When Ga₇NP₆ (No. 160) is calculated with MACE-MPA-0 (machine-learned potential), the ΔEf is -0.35 eV per atom.
When C₇H₇ClO₄ (No. 2) (+3% biaxial strain parallel to (010)) is calculated with HSE06+D3, the cell parameter a is 3.880 angstrom, the cell length b is 7.923 angstrom, the unit-cell parameter c is 13.38 angstrom, the crystallographic density Dx is 1.564 g/cm3, the mean distance to the closest neighbouring atom is 1.147 angstrom and the shortest bond length from Cl to its first coordination sphere is 1.721 angstrom. Experimentally, C7H7ClO4 (P-1) has a = 3.729, b = 8.243, c = 13.056 Å (single crystal, 120 K, single-crystal diffraction, on the paper's own axes).